Computed values

Within r²SCAN, ordered In0.2Al0.8As0.8Sb0.2 [I-4m2, tetragonal] is found to have a calculated smallest valence-to-conduction band gap at the same k-point of 1.327 eV.
Mg2Cd2Zn3S7 [Cm, monoclinic] was studied in GW (G0W0@r²SCAN), where its calculated smallest valence-to-conduction band gap at the same k-point equals 3.433 eV.
Within r²SCAN, ZrMnRhGe [F-43m] is found to have a calculated smallest valence-to-conduction band gap at the same k-point of 0.563 eV.
When unstrained Xe (fcc, Fm-3m) is measured, the band gap is 9.3 eV. Xe [P63/mmc, hexagonal] (-2.4% (0001) biaxial strain) was studied in TASK, where its calculated smallest valence-to-conduction band gap at the same k-point equals 9.993 eV.
Within HSE, AlBNP [C2/m, monoclinic] is found to have a calculated smallest valence-to-conduction band gap at the same k-point of 2.322 eV and a hole effective mass (harmonic mean over directions) of 0.684 m_e.
CuAg3C4N4S4 [P1, triclinic] was studied in sX-LDA, where its calculated smallest valence-to-conduction band gap at the same k-point equals 3.864 eV.
Within HSE, RbTlAg2Te2 [P-3m1, trigonal] is found to have a calculated smallest valence-to-conduction band gap at the same k-point of 1.173 eV.
Within optPBE-vdW, Sn2Ge3Se2Te3 [Imm2] (remark: doubtful: the gap is so narrow that the bands may be crossed or inverted) is found to have a calculated smallest valence-to-conduction band gap at the same k-point of 0.077 eV.
In experiments on SrCu2SiS4 (P31), the smallest direct gap is 3.4 eV (powder, diffuse reflectance). SrCu2SiS4 [P-42c, tetragonal] was studied in HSE12s, where its calculated smallest valence-to-conduction band gap at the same k-point equals 2.152 eV.
Within GGA-PBEsol, Li2CN2 [I4/mmm, tetragonal] (-1% (001) biaxial strain) is found to have a calculated smallest valence-to-conduction band gap at the same k-point of 3.672 eV.
Within DSH, Ba2ZnO3 [Immm, orthorhombic] (under uniaxial strain of -1% in the [100] direction) is found to have a calculated smallest valence-to-conduction band gap at the same k-point of 3.272 eV.
C20H13Br2P [P-1, triclinic] was studied in HSE06+D3, where its calculated smallest valence-to-conduction band gap at the same k-point equals 3.919 eV.
Within HSEsol, S [Pnnm] is found to have a calculated smallest valence-to-conduction band gap at the same k-point of 3.312 eV.
AlB7N8 [Imm2, orthorhombic] was studied in r²SCAN+D3(BJ), where its calculated smallest valence-to-conduction band gap at the same k-point equals 3.240 eV.
ordered CdS0.2Se0.2Te0.6 [R3m, rhombohedral] (with the lattice vectors of Hg5SSeTe3) was studied in HSE, where its calculated smallest valence-to-conduction band gap at the same k-point equals 0.966 eV.
C6H11F6N2P [P21/c, monoclinic] (pressure: 2 GPa) was studied in HSE06+D3(BJ), where its calculated smallest valence-to-conduction band gap at the same k-point equals 6.131 eV.